monoclinic GaAl$_3$N$_3$As (#8), at 4 GPa by r²SCAN → lattice constant a 12.20 Å, lattice constant b 3.304 Å, c lattice constant 5.752 Å, ρ$_{calc}$ 4.289 g/cm^3, mean NN distance 1.959 Å, minimum first-shell distance around N 1.881 Å
cubic Fe$_2$NiPb (#216) by PBEsol+SOC → density of states within about 0.2 eV of the Fermi energy 0.679 states/eV per atom, largest on-site spin moment 2.790 Bohr magnetons, largest orbital moment magnitude on any atom 0.070 Bohr magnetons
gray Se, (0001) plane strained biaxially by +3% by r2SCAN+D3(BJ) → strain energy per atom 2.380 meV/atom, average in-plane stress (tensile positive) 0.509 GPa
FrAu2CuTe2 (C2/m) by TASK → harmonic mean of the directional hole effective masses 0.615 m_0
L12 Ni$_3$Al by optB86b-vdW → net magnetization 0.18 μB/atom; vs experiment: saturation moment per atom = 0.0563 μB (magnetization measurement)
rhombohedral Mg$_3$Zn$_4$O$_7$ (#160) by optB88-vdW → conduction-band effective mass 0.26 m_0
cubic YNi$_4$In (#216) by PET-OMat-S (machine-learned potential) → polycrystalline longitudinal sound velocity 4.953 km s⁻¹, isotropic aggregate V$_S$ 2.592 km s⁻¹, Debye temperature derived from elastic moduli 353.9 K
monoclinic NbW$_2$S$_4$ (#12) by PET-OMat-S (machine-learned potential) (remark: without LO-TO splitting) → highest phonon wavenumber at q = 0 (without LO–TO splitting) 394 cm^-1
monoclinic CaGa$_3$Ge (#8) by GGA-PBEsol → lattice constant a 6.319 Å, lattice constant b 5.750 Å, c lattice constant 5.894 Å, ρ$_{calc}$ 5.263 g/cm^3, mean NN distance 2.648 Å, β (conventional cell) 108.4 deg
hexagonal VNi$_5$ (#189) by r²SCAN (remark: without LO-TO splitting) → highest phonon wavenumber at q = 0 (without LO–TO splitting) 311 cm^-1
AuSn2 (R-3m), +0.75% shear strain between [11-20] and [0001] by LDA+SOC → calculated energy band gap 0.00 eV; vs experiment: unstrained AuSn2 (Pbca): band gap = 0 eV (a metal, no gap)
wurtzite MgTe, applied [11$\bar{2}$0]–[1$\bar{1}$00] shear of +3% by r²SCAN → low-frequency dielectric constant 7.3; vs experiment: unstrained MgTe (β, wurtzite, P63mc): static permittivity = 6.1
tetragonal Ti$_4$Ni$_4$In$_2$BiSb (#82), ε$_{biax}$ = -1.5% in the (001) plane, all other strains zero by GGA-PBEsol (remark: without LO-TO splitting) → highest phonon wavenumber at q = 0 (without LO–TO splitting) 282 cm^-1
tetragonal Sr$_3$Sc$_2$O$_5$Se (#123) by LDA (remark: doubtful) → harmonic mean of the directional hole effective masses 0.975 m_0
CrB-type ZrSi by r²SCAN → density of states within about 0.2 eV of the Fermi energy 0.266 states/eV per atom, mean carrier speed at the Fermi energy 5.119 10⁵ m/s, shear modulus (VRH average) 96.55 GPa, Young's modulus E in the Hill approximation 238.2 GPa, ν (Hill average) 0.234, polycrystalline longitudinal sound velocity 7.029 km s⁻¹
cubic inverse perovskite Sr$_3$GeO by MACE-MPA-0+D3(BJ) (machine-learned potential) → volume per atom 24.8 Å³ per atom; vs experiment: Sr3GeO (Pnma): volume = 25.73 Å³/atom (diffraction)